Q: What does optB88-vdW give for LiPd2H [Fd-3m] (remark: without LO-TO splitting)?
A: The maximum zone-center phonon frequency (no LO-TO splitting) is 1378 cm^-1.

Task: estimate the HISS result for MgHfAs2 [C2/m].
Answer: D(E) averaged from about 0.4 eV below to about 0.4 eV above EF 0.085 states/eV per atom

Task: estimate the r2SCAN result for Sc2AuIn [P4/mmm].
Answer: D(E) averaged from about 0.2 eV below to about 0.2 eV above EF 0.677 states/eV per atom

Task: estimate the r2SCAN result for NiAs-type SnCu [P6_3/mmc].
Answer: cell volume per atom 18.6 Å³ per atom
In experiments on it, the volume is 19.33 Å³/atom (diffraction).